According to rigid-ion Morse (force field), SnO2 (space group P3221) (on the lattice of TiO2) (remark: without LO-TO splitting) has a top optical phonon of 869 cm-1. As measured, unstrained SnO2 (rutile, P42/mnm) has a highest zone-centre phonon of 776 cm⁻¹ (single crystal, B2g, Raman). At the SevenNet-l3i5 (machine-learned potential) level, YScAlN3 (space group Imm2) (remark: without LO-TO splitting) shows a top optical phonon of 627 cm-1. At the Stillinger-Weber (force field) level, a 2D form of WMoSe4 (remark: without LO-TO splitting) shows a top optical phonon of 392 cm-1. At the DFT-PBEsol level, SrHfP2 (space group R-3m) (under 2 GPa pressure) (remark: without LO-TO splitting) shows a top optical phonon of 334 cm-1. According to DFT-PBEsol, ZrAl2 (space group Fd-3m) (remark: without LO-TO splitting) has a top optical phonon of 482 cm-1. According to MACE-MPA-0+D3(BJ) (machine-learned potential), LiBiBr4 (space group C2/m) (remark: without LO-TO splitting) has a top optical phonon of 250 cm-1. At the MACE-MPA-0 (machine-learned potential) level, Li2TaSbN4 (space group C2/m) (remark: without LO-TO splitting) shows a top optical phonon of 604 cm-1. According to MACE-MPA-0 (machine-learned potential), HfPt (space group Pm-3m) (on the lattice of HfRu) (remark: without LO-TO splitting) has a top optical phonon of 111 cm-1. At the DFT-PBE level, MgHgSeTe (space group Pmm2) (remark: without LO-TO splitting) shows a top optical phonon of 257 cm-1. According to PET-OMat-S (machine-learned potential), β-copper gallium oxide ((100) biaxial strain, ε = -1%) (remark: without LO-TO splitting) has a top optical phonon of 660 cm-1. Experimentally, unstrained CuGaO2 (rhombohedral delafossite, R-3m) has a highest zone-centre phonon of 729 cm⁻¹ (Raman spectroscopy). According to DFT (r2SCAN), a 2D form of NbWTe4 (biaxially strained in plane by +3%) (remark: without LO-TO splitting) has a top optical phonon of 243 cm-1. According to PET-OMAD-S (machine-learned potential), TaNb3Si2C6 (space group P3m1) (remark: without LO-TO splitting) has a top optical phonon of 789 cm-1. At the DFT-PBE level, NiFe (space group Pm-3m) (remark: without LO-TO splitting) shows a top optical phonon of 203 cm-1. At the DFT (r2SCAN) level, rock-salt zirconium monocarbide (space group Fm-3m) (remark: without LO-TO splitting) shows a top optical phonon of 404 cm-1. As measured, it has a zone-centre TO phonon of 13 THz (zone-centre optical mode, TO and LO not distinguished). According to PET-OMat-S (machine-learned potential), Cd5MgS5Se (space group P31m) (remark: without LO-TO splitting) has a top optical phonon of 313 cm-1. According to MACE-MPA-0 (machine-learned potential), B1 hafnium monocarbide (under 20 GPa pressure) (remark: without LO-TO splitting) has a top optical phonon of 450 cm-1. According to DFT-PBE, CsCl-type CsH (space group Pm-3m) (+1.5% shear strain between [110] and [001]) (remark: without LO-TO splitting) has a top optical phonon of 303 cm-1. According to MACE-MPA-0 (machine-learned potential), γ-magnesium orthosilicate (remark: without LO-TO splitting) has a top optical phonon of 770 cm-1. Experimentally, Mg2SiO4 (Fd-3m) has a highest zone-centre phonon of 837 cm⁻¹ (spinel, powder, micro-Raman). According to DFT-PBE, K2PdPbO4 (space group I-4m2) (remark: without LO-TO splitting) has a top optical phonon of 456 cm-1. At the MACE-MPA-0 (machine-learned potential) level, Ge2Si (space group I-4m2) (+2% (001) biaxial strain, out-of-plane dimension fixed) (remark: without LO-TO splitting) shows a top optical phonon of 313 cm-1. At the DFT-PBEsol level, LiTaF3 (space group P6_3/mmc) (remark: without LO-TO splitting) shows a top optical phonon of 561 cm-1. At the SevenNet-l3i5 (machine-learned potential) level, a 2D form of bismuth(III) telluride (biaxially strained in plane by +1%) (remark: without LO-TO splitting) shows a top optical phonon of 137 cm-1. At the PET-MAD-S 1.6 (machine-learned potential) level, AlB4N5 (space group R3m) (remark: without LO-TO splitting) shows a top optical phonon of 1248 cm-1. At the SevenNet-0 (machine-learned potential) level, TiHI (space group P6_3/mmc) (remark: without LO-TO splitting) shows a top optical phonon of 2576 cm-1.